Compound, Symmetry, System, Method, Remark, Result, expt.
wurtzite HgTe, -, initial structure: wurtzite, Stillinger-Weber (force field), -, elastic constant C44 13.02 GPa; Poisson's ratio (Hill average) 0.347; longitudinal speed of sound in a polycrystal 2.759 km/s; transverse speed of sound in a polycrystal 1.336 km/s; elastic Debye temperature 138.4 K, "HgTe (F-43m): Poisson's ratio 0.344 (isotropic average of measured elastic constants), longitudinal speed of sound 2.76 km/s (298 K), Debye temperature 141.5 K"
GeBi3SbTe7, #156, "(0001) biaxial strain, ε = -1.5%", rVV10, -, volume 34 Å³ per atom, -
Sn2BiTaO6, #25, -, vdW-DF-C09, -, electron effective mass 0.58 electron masses, -
Ti2Mo2CN, #119, pressure: 3 GPa, r2SCAN meta-GGA, -, calculated band gap 0.0 eV, -
WMo2S6, #8, "(001) biaxial strain, ε = -1.5%", PBE+D3(BJ), -, longest distance from W to its first shell of neighbours 2.393 Å; strain normal to the (001) plane 0.814 %, -
rock-salt LaSb, -, -, PET-OMat-S (machine-learned potential), -, volume 35 Å³ per atom, volume 34.35 Å³/atom (diffraction)
Ga2BP3, P3m1, -, PET-OMAD-S (machine-learned potential), without LO-TO splitting, highest zone-center phonon 710 cm⁻¹, -
MoGeSi, Cmmm, +2.4% uniaxial strain along [001], GGA-PBE, -, volume 15 Å³ per atom, -
Cr3PtSeTe3, #156, -, GGA-PBE, doubtful: it includes the strain energy of another functional's geometry, formation energy -0.1 eV per atom, -
RuCoNiAl3, #156, -, GGA-PBEsol, -, density of states within about 0.2 eV of the Fermi level 0.453 states/eV per atom, -
T′-La2PdO4, -, -, GGA-PBE, doubtful: it includes the strain energy of another functional's geometry, formation energy -2.4 eV per atom, -
Al3PAsSb, P3m1, -, PET-OMat-S (machine-learned potential), -, formation energy -0.4 eV per atom, -
PdNi3Ge2Si2, #6, pressure: 7.5 GPa, CHGNet 0.3.0 (machine-learned potential), doubtful: it relaxed to a cell whose proportions differ from the given one's by over 8%, volume 13 Å³ per atom, -
Mo4Se4TeS3, #8, -, r²SCAN+D3(BJ)-ATM, doubtful, electron effective mass 0.58 electron masses, -
Co3Ni3Sb2, P4mm, +0.5% uniaxial strain along [100], GGA-PBEsol, -, calculated band gap 0.0 eV, -
Y2ScInN4, #160, "(0001) biaxial strain, ε = -4.5%", GGA-PBE, -, "hole mass (harmonic mean over directions) 0.429 m_e; energy relative to the unstrained cell 71.42 meV/atom; mean in-plane stress, positive in tension -20.03 GPa", -
CdZnW2O8, P2, +2% uniaxial strain along [010], GGA-PBEsol, -, "hole mass (harmonic mean over directions) 1.056 m_e; energy relative to the unstrained cell 1.323 meV/atom; uniaxial stress, positive in tension 1.950 GPa", -
Li2In2SiGe3O12, #1, -, GGA-PBE, -, hole mass (harmonic mean over directions) 2.721 m_e, -
ThCoZn4, Cmcm, -, GGA-PBEsol, -, formation energy -0.2 eV per atom, -
Li2SnF6, #162, uniaxial [11-20] strain of -0.5%, r2SCAN meta-GGA, -, volume 11 Å³ per atom, -
BiSbSe3, -, "2D form, in-plane strain: +2%, biaxial", GGA-PBEsol, -, electron affinity 5.3 eV, -
GeSiO4, C2/m, -, HSE06@PBE, -, calculated smallest direct gap 6.338 eV, -
InGaAl2N4, #156, -, PET-OMat-S (machine-learned potential), -, volume 12 Å³ per atom, -
Zn2SSe, #115, -, AM05, -, bulk modulus 68 GPa, -
CoPd3GeSi3, #6, pressure: 4 GPa, GGA-PBE, -, lattice constant a 5.578 Å; lattice constant b 3.343 Å; lattice constant c 6.105 Å; density 7.805 g/cm³; mean distance to the nearest neighbour 2.387 Å; shortest distance from Co to its first shell of neighbours 2.305 Å, -
LiCa4GaAs4, #8, -, GGA-PBE, doubtful: the gap is so narrow that the bands may be inverted, electron effective mass 0.13 electron masses, -
CsCl-type YCu, -, -, DFT-LDA, -, density of states within about 0.2 eV of the Fermi level 0.585 states/eV per atom; mean Fermi velocity 5.827 10⁵ m/s, -
Ba4ZrSnO8, #12, -, rigid-ion Morse (force field), -, shear modulus (Hill average) 51.60 GPa; Young's modulus (Hill average) 133.1 GPa; Poisson's ratio (Hill average) 0.290; longitudinal speed of sound in a polycrystal 5.263 km/s; transverse speed of sound in a polycrystal 2.862 km/s; elastic Debye temperature 371.9 K, -
Y2CuGa8, #123, uniaxial [100] strain of -0.5%, r2SCAN meta-GGA, -, lattice constant c 10.92 Å; density 6.596 g/cm³; mean distance to the nearest neighbour 2.752 Å; shortest distance from Cu to its first shell of neighbours 2.514 Å; longest distance from Cu to its first shell of neighbours 2.525 Å; mean transverse strain 0.140 %, -
TaWCN, #25, -, MACE-MPA-0 (machine-learned potential), -, volume 11 Å³ per atom, -
Ge2SbGaTe5, #156, "(0001) biaxial strain, ε = +0.5%", DFT-LDA, -, "density of states within about 0.2 eV of the Fermi level 0.275 states/eV per atom; energy relative to the unstrained cell 0.216 meV/atom; mean in-plane stress, positive in tension 0.339 GPa", -
Hf2GeSiO8, #82, "(110) biaxial strain, ε = +2.4%", MACE-MPA-0 (machine-learned potential), -, volume 11 Å³ per atom, -